## MnMoAs₂Cl₂ (space group Cm, no. 8), +0.8% biaxial strain parallel to (001)
rev-vdW-DF2 results
mean atomic volume: 19 Å3/atom

## Si₂GeSn (space group P3m1, no. 156), +2% biaxial strain parallel to (0001)
r2SCAN results
mean atomic volume: 25 Å3/atom

## C (space group Fd-3m), +1% biaxial strain in the (111) plane
PET-OMat-S (machine-learned potential) results
mean atomic volume: 6 Å3/atom
experimental value: unstrained C (Fd-3m): volume 5.67 Å³/atom (303 K, diffraction)

## Ni₂Al₅ (space group P6₃/mmc, no. 194)
SevenNet-l3i5 (machine-learned potential) results
mean atomic volume: 14 Å3/atom

## vacancy-ordered double perovskite potassium hexabromoplatinate(IV) (space group Fm-3m, no. 225), +1.5% biaxial strain parallel to (001)
SevenNet-l3i5 (machine-learned potential) results
mean atomic volume: 33 Å3/atom
experimental value: unstrained K2PtBr6 (Fm-3m): volume 30.80 Å³/atom (diffraction)

## Ag5CuGaSn (space group Pmm2)
PET-OMat-S (machine-learned potential) results
mean atomic volume: 18 Å3/atom

## Li₈ZrO₆ (space group R-3, no. 148)
PBEsol results
mean atomic volume: 9 Å3/atom

## La₂RhCuSb₄ (space group P-4m2, no. 115)
PET-OMat-S (machine-learned potential) results
mean atomic volume: 25 Å3/atom

## Sn₂S₃Se (space group P3m1, no. 156), +2% biaxial strain parallel to (0001)
PET-OMat-S+D3(BJ) (machine-learned potential) results
mean atomic volume: 24 Å3/atom

## FeReO₃F₂ (space group Cmcm, no. 63)
PBE+U results
mean atomic volume: 13 Å3/atom

## CdZnSSe (space group P3m1, no. 156)
PBEsol+U results
mean atomic volume: 23 Å3/atom

## potassium bifluoride (space group I4/mcm, no. 140), +2.4% biaxial strain parallel to (110)
PET-OMAD-S (machine-learned potential) results
mean atomic volume: 14 Å3/atom
experimental value: unstrained KHF2 (I4/mcm): volume 13.68 Å³/atom (diffraction)